- Sn2C5Si in R3m, rhombohedral: PW91 volume 12.9 Å³ per atom
- Mg3SnO in Pm-3m: PBE volume 16.9 Å³ per atom
- Ca2NH in P-3m1, trigonal: LDA volume 15.1 Å³ per atom [measured: Ca2NH (Fd-3m): volume = 16.28 Å³/atom (293 K, diffraction)]
- Hf2CoPd2Si4 in Imm2, orthorhombic: PBEsol volume 16.5 Å³ per atom